Computed values

Compound; Symmetry; System; Functional; Remark; Calculated band gap [eV]; lab value
NbAs; I41md; (100) surface, 6.9 Å film; HSE03; doubtful: the step to a band edge, which was taken from another method's bands, may not hold here; 0.00; bulk NbAs (I41md): band gap 0 eV (metallic, no gap)
OsSb2; -; (100)-oriented film, about 9 Å thick, with Bi for the outermost Sb; HSEsol; -; 0.00; -
TiSn3S8; R-3m; -; HSEsol; -; 1.24; -
ZrMoP; P-62m; -; DFT (PBEsol); -; 0.00; -
CdZnSe2; P3m1; -; HSE06@PBE; -; 1.56; CdZnSe2 (alloy, F-43m): band gap 2.1 eV (experimental value quoted from Adachi's 2009 compilation)
anti-CdI2-type Ti2O; -; -; PBE+U; -; 0.00; -
Cu2NiSn (100); Pmmn; 6.4 Å film; DFT (PBEsol); -; 0.00; -
WSSe; P-3m1; sheet, 5 layers; PBE+D3(BJ); -; 0.81; WSSe (P3m1): optical gap 1.84 eV (film, 1 layer, photoluminescence band centre)
Hg2Zn2Se2TeS; R3m; -; HSE06 hybrid DFT; -; 0.67; -
Ga2AlP3 (100); I-4m2; 5.8 Å film; HSE06@PBE; -; 1.08; -
InGa2AlO6; R3; -; PBEsol+D3(BJ); -; 2.25; -
TaW2 (001); Fmmm; 13.6 Å film; DFT (PBEsol); -; 0.00; -
SrCaCd4Sb4 (010); C2/m; 7.0 Å film; DFT (PBEsol); -; 0.38; -
In2GaPAs2; P3m1; (11-20) surface, 6.3 Å film; HSE06 hybrid DFT; -; 1.16; -
InScO3 (11-20); R3c; 8.2 Å film; HSE06 hybrid DFT; -; 3.31; -
low-temperature Li3AsO4; -; -; r2SCAN0; -; 7.40; -
alpha-PbO2-type TiO2; -; -; GLLB-SC; -; 4.79; TiO2 (Pbcn): band gap 3.18 eV (powder, nanostructure, valence-loss EELS and UV-VIS diffuse reflectance)
clinoenstatite-type MgGeO3 (001); -; 5.1 Å film; HSEsol; doubtful: the cells may differ in a second way, such as a distortion that only some of them made, so their differences needn't come from the stated change; 4.35; bulk MgGeO3 (Pbca): optical gap 5.68 eV (polycrystal, 295 K, diffuse reflectance)
PbBrI; R3m; -; r2SCAN+rVV10; -; 2.78; -
YNbO4 (100); P2_1; 5.1 Å film; HSE03; -; 3.92; bulk YNbO4 (monoclinic fergusonite, C2/c): band gap 4.55 eV (powder, UV-vis diffuse reflectance)
Bi2O2ClBr; P2_1/m; -; PBE+D3(BJ); -; 2.34; -
SnBiSbSe4; R3m; sheet, 1 layer; HSE06 hybrid DFT; -; 0.80; -
Ga2AlBi3 (100); I-4m2; 4.5 Å film; DFT (PBE); -; 0.69; -
rock-salt LiF (001); -; 16.0 Å film; HSE06@PBE; -; 8.72; bulk LiF (Fm-3m): band gap 13.6 eV (direct, at zone centre)
InGaAl2Sb4; R3m; -; DFT (PBE); doubtful: the gap is so narrow that the bands may be crossed or inverted; 0.13; -
monoclinic InSe; -; nanosheet, 1 layer; HSE06@PBE; -; 2.37; InSe (R3m): band gap 1.47 eV (nanostructure, 5 layers, 300 K, Photoluminescence)
MnTe2; -; (001) film, about 8 Å thick, with Cr for the outermost Mn; DFT-LDA; -; 0.00; -
ScGaInN3; Pm; -; r2SCAN meta-GGA; -; 1.07; -
ZrSiO4 (110); F-43m; 11.7 Å film; HSE06@PBE; -; 2.89; bulk ZrSiO4 (phase not stated): band gap 6.5 eV (approximate)
MgCdSSe (11-20); P3m1; 4.2 Å film; r2SCAN meta-GGA; -; 3.26; -
CuGaI4; C2/m; -; PBE+D3(BJ); -; 0.00; -
Ta2O5 (001); C2/m; 13.8 Å film; HSE06@PBE; -; 4.00; Ta2O5 (phase not stated): band gap 4.0 eV (n-type)